DFT results

With WC, we obtain for Sc₄Y (110) [I4/m, #87] (15.5 Å thin film) a calculated bandgap of 0.00 eV. With HSE12s, we obtain for Hf₆C₃O₂ [C2/m, #12] a calculated bandgap of 0.00 eV. With DFT-HSE06, we obtain for GaSrN (100) [P4/nmm, #129] (13.2 Å thin film) a calculated bandgap of 0.00 eV. Calculations on the (100) surface of LaY4P5 [Immm] (8.0 Å film) with DFT-HSE06 yield a calculated bandgap of 0.44 eV. Calculations on SnInCuSe₄ [I-4, #82] with DFT-HSE06 yield a calculated bandgap of 1.41 eV. Experiment gives SnInCuSe4 (tetragonal) a band gap of 0.71 eV. With HSE12s, we obtain for GaNi₃Pt₄ (100) [I4/mmm, #139] (5.8 Å thin film) a calculated bandgap of 0.00 eV. With DFT-r2SCAN, we obtain for beta-PtO₂ (100) [Pnnm, #58] (6.7 Å thin film) a calculated bandgap of 0.00 eV. In the lab, PtO2 (P-3m1) shows a band gap of 1.3 eV (film, optical). With DFT (LDA), we obtain for FeRuTiGe (110) [F-43m, #216] (10.4 Å thin film) a calculated bandgap of 0.00 eV. Calculations on In₂IrO₆ (001) [P4₂/mnm, #136] (19.7 Å thin film) with DFT-HSE06 (remark: doubtful) yield a calculated bandgap of 0.68 eV. Calculations on Al₃CuCo₂ (101) [P4/mmm, #123] (5.4 Å thin film) with DFT-r2SCAN yield a calculated bandgap of 0.00 eV. With DFT-HSE06, we obtain for RhIrLaAs₂ (100) [P4/nmm, #129] (6.5 Å thin film) a calculated bandgap of 0.00 eV. With PBEsol+DMFT, we obtain for Fe₄HfGe₂ (100) [P4₂/mnm, #136] (6.9 Å thin film) a calculated bandgap of 0.00 eV. Calculations on NbAlC₂ (11-20) [R-3m, #166] (4.7 Å thin film) with mBEEF yield a calculated bandgap of 0.00 eV. With HSE12, we obtain for the (010) surface of Ca2PF [Pmmn] (10.6 Å film) a calculated bandgap of 0.67 eV. Calculations on a 2D sheet of NpOI [P4/nmm, #129] (3 ML) with rVV10+SOC (remark: doubtful) yield a calculated bandgap of 0.00 eV. With DFT-PBEsol, we obtain for the (11-20) surface of FeIr2Pd [R-3m] (4.0 Å film) a calculated bandgap of 0.00 eV.